Simulation summary

According to HSE06, ceria (CeO<sub>2</sub>) (+4.5% shear strain between [001] and [110]) has a theoretical smallest valence-to-conduction band gap at the same k-point of 3.661 eV. Experimentally, unstrained CeO2 (cubic fluorite, Fm-3m) has a smallest direct gap of 3.27 eV (powder, UV-vis absorption).
At the HSE06 level, the lead hafnium selenide Pb<sub>2</sub>HfSe<sub>4</sub> in I4/mmm shows a theoretical smallest valence-to-conduction band gap at the same k-point of 0.894 eV and a hole effective mass (harmonic mean over directions) of 0.170 mₑ.
According to BEEF-vdW, the indium sulfide InS in R3m (-3.6% biaxial strain in the (0001) plane) has a theoretical smallest valence-to-conduction band gap at the same k-point of 1.512 eV. Experimentally, unstrained InS (β, orthorhombic) has a smallest direct gap of 2.58 eV.
At the HSEsol level, the Na-Sr-Cd-Bi compound NaSrCdBi in F-43m (remark: doubtful: the gap is so narrow that the bands may be crossed or inverted) shows a theoretical smallest valence-to-conduction band gap at the same k-point of 0.116 eV.
At the HLE17 level, the magnesium cadmium selenide MgCd<sub>2</sub>Se<sub>3</sub> in P3m1 shows a theoretical smallest valence-to-conduction band gap at the same k-point of 1.902 eV.
At the HSE06 level, the potassium lithium magnesium selenide KLiMgSe<sub>2</sub> in I-4m2 shows a theoretical smallest valence-to-conduction band gap at the same k-point of 3.626 eV.
According to r2SCAN, ordered Hg<sub>0.25</sub>Cd<sub>0.75</sub>Se in P-43m has a theoretical smallest valence-to-conduction band gap at the same k-point of 0.576 eV.
According to HSE06, B2 Ga1 P3 in P3m1 (+1.6% biaxial strain in the (0001) plane, other dimensions held) has a theoretical smallest valence-to-conduction band gap at the same k-point of 1.956 eV, a strain energy E<sub>s</sub> of 7.105 meV per atom and a mean biaxial stress (tension positive) of 4.833 GPa.